compound, symmetry, system, theory, remark, volume [Å³/atom], experiment
tin(IV) oxide (SnO2), #5, (001) in-plane biaxial strain of +1%, PBEsol, -, 27, unstrained SnO2 (P42/mnm): volume = 11.92 Å³/atom (diffraction)
3R-copper indium oxide, -, (0001) in-plane biaxial strain of -1%, PET-OMat-S (machine-learned potential), -, 14, unstrained CuInO2 (R-3m): volume = 13.60 Å³/atom (diffraction)
FePd2PtNi4, P4mm, +1.5% uniaxial strain along [001], PBE, -, 13, -
ScB4P5, #160, -, PBEsol, -, 13, -
Al2Ir, #123, -, PBE, -, 17, -
MgZn2O3, #156, (0001) in-plane biaxial strain of +0.75%, rigid-ion Morse (force field), -, 12, -
Li2PtGa, #216, (110) in-plane biaxial strain of +1.5%, SevenNet-l3i5 (machine-learned potential), -, 14, unstrained Li2PtGa (F-43m): volume = 13.97 Å³/atom (diffraction)
AlGaP2, P-4m2, -, PBEsol, -, 20, -
ordered ZnS0.5Se0.5, #166, -, vdW-DF-cx, -, 17, -
Zn5C2Te, P-62m, -3% biaxial strain in the (0001) plane, MACE-MPA-0+D3(BJ) (machine-learned potential), -, 16, -
GeSb2Se2Te2, #44, -, SevenNet-l3i5 (machine-learned potential), -, 30, -
rock-salt TiN, Fm-3m, -1% biaxial strain in the (110) plane, PBE, -, 10, unstrained TiN (Fm-3m): volume = 9.49 Å³/atom (diffraction)
Ag4CuAl5, #187, -, EAM (force field), doubtful: it relaxed to a cell whose proportions differ from the given one's by over 8%, 16, -
WMoS2Se2, #156, -, GFN1-xTB (tight binding), -, 18, -
Pd3P, Pnma, -0.8% uniaxial strain along [010], PET-OMAD-S (machine-learned potential), -, 14, unstrained Pd3P (Pnma): volume = 14.35 Å³/atom (diffraction)
lanthanum lutetium oxide (LaLuO3), #156, uniaxial [0001] strain of +0.8%, PBE, -, 15, -
alpha-lanthanum(III) sulfide, -, -, PET-OMat-S (machine-learned potential), -, 25, volume = 25.78 Å³/atom (diffraction)
Hf2TiC3, #71, -, PBEsol, -, 11, -
Mg2AsBr, #166, (10-10) in-plane biaxial strain of -0.5%, PBE, -, 23, -
Yb3YNi4Sb4, P-43m, at 12 GPa, PBEsol, -, 18, -
Li2NbBiO6, #146, (0001) in-plane biaxial strain of -2%, PBEsol, -, 11, -
TaNbO5, #31, -, SevenNet-l3i5 (machine-learned potential), -, 14, -
orthorhombic silicon(IV) selenide, -, -, SevenNet-0+D3(BJ) (machine-learned potential), doubtful: it relaxed to a cell whose proportions differ from the given one's by over 8%, 27, volume = 28.25 Å³/atom (diffraction)
ordered Si0.5Ge0.5, #44, -, PBE, -, 22, -
Sn2AlBiO6, #225, -, r2SCAN, -, 13, -
MnNi, #38, uniaxial [010] strain of +3%, optB88-vdW, -, 11, unstrained MnNi (P4/mmm): volume = 11.89 Å³/atom (diffraction)
MgScSe2I, #119, under an applied pressure of 4.5 GPa, LDA, -, 26, -
MgCu2SiO4, #164, under an applied pressure of 4 GPa, MACE-MPA-0 (machine-learned potential), -, 11, -
CsRb3Co2O5, #15, -, PBE+U, -, 21, -
Sr2HfRuO6, P4/mmm, at 10 GPa, MS2, -, 12, -
MgCdSSe, #156, (10-10) in-plane biaxial strain of -1.2%, PBE, -, 26, -
MoSSe, #187, (0001) in-plane biaxial strain of +3%, PET-OMAD-S+D3(BJ) (machine-learned potential), -, 18, -